Sn₃Sb₂Te₃ in #123 / r²SCAN / average volume per atom: 31.3 A^3/atom
InOI in Pmmn / vdW-DF3-opt2 / exfoliation energy per unit area: 15.9 meV/Å²
La₂O₂BrCl in #99 / r²SCAN / magnetic moment per atom: 0.00 μB per atom
K4Ba2As2O in I4/mmm / r²SCAN+rVV10 / E_f: -1.16 eV/atom
germanium(IV) oxide in #140 / HSE06 / theoretical direct band gap: 4.66 eV [experiment: GeO2 (rutile, P42/mnm): band gap 4.68 eV (10 K, optical absorption)]
lithium bisulfide in #40 / vdW-DF3-opt2 / theoretical electronic band gap: 3.27 eV
diindium trisulfide in #60 / r²SCAN+rVV10 / static k value: 19.3 [experiment: In2S3 (β, I41/amd): static permittivity 13.5 (300 K, n-type)]
CaPbSe₂ in #166 / r²SCAN / static k value: 29.1